DFT results

TiMgSiO5 (space group Cc)
functional: B3LYP
calculated VBM–CBM gap: 4.95 eV

stannite SnHgCu2Se4
functional: GGA-PBEsol
lowest zone-center optical phonon frequency (negative if imaginary): 36.16 cm-1

Sn2Sc2La2N (space group I4/mmm)
functional: rSCAN
cell volume per atom: 24.6 Å^3/atom

Na4ZnAs2 (space group R-3m)
functional: LDA
heat of formation: -0.39 eV/atom

Sn2SiS3Se3 (space group P3m1)
functional: r²SCAN+D3(BJ)
heat of formation: -0.46 eV/atom

Zn4NiLu (space group P-6m2)
functional: HSE
calculated VBM–CBM gap: 0.00 eV

ordered Ta0.5Nb0.5Al3 (space group P4/mmm), constrained to the TaNbW6 lattice
functional: HSE
lowest zone-center optical phonon frequency (negative if imaginary): -179.7 cm-1

TaLiN2 (space group I-42d), constrained to the LiVN2 lattice
functional: GGA-PBEsol
lowest zone-center optical phonon frequency (negative if imaginary): 181.4 cm-1
mean high-frequency relative permittivity: 6.774
static refractive index n(0) averaged over directions: 2.603
double refraction (ne − no): 0.165

Bi2Ag3K3 (space group R-3m)
functional: LDA
heat of formation: -0.26 eV/atom

BaSi2 (space group P4332), +2% biaxial strain in the (111) plane
functional: HSE
calculated direct gap Eg,dir: 0.384 eV
E_strained − E_unstrained: 8.304 meV/atom
average in-plane stress (tensile positive): 2.530 GPa
experimental value: BaSi2 (Pnma): smallest direct gap 1.39 eV (film, 500 nm, 295 K, direct absorption edge from photocurrent spectrum)

CuIn (space group P63/mmc), +1.5% uniaxial strain along [1-100]
functional: r²SCAN
remark: doubtful: the k-mesh, or the interpolation on it, may be too coarse; without LO-TO splitting
highest optical phonon frequency at Γ: 239 cm-1

tetradymite-type Te2Bi2Se (space group R-3m)
functional: r²SCANh
calculated direct gap Eg,dir: 0.804 eV
experimental value: band gap 0.29 eV (maximum of Bi2Te3-Bi2Se3 solid solutions, near this composition)

ZnNaAs (space group P63mc)
functional: GGA-PBEsol
calculated direct gap Eg,dir: 0.505 eV

Mg2Ca6O (space group Fm-3m)
functional: r²SCAN
average DOS within approximately ±0.2 eV of the Fermi level: 0.722 states/eV per atom

CdCu2SiSe2Te2 (space group Fmm2)
functional: PET-OMAD-S (machine-learned potential)
cell volume per atom: 24.6 Å^3/atom

ordered Mg0.5Cd0.5S (space group P3m1)
functional: GGA-PBEsol
heat of formation: -1.03 eV/atom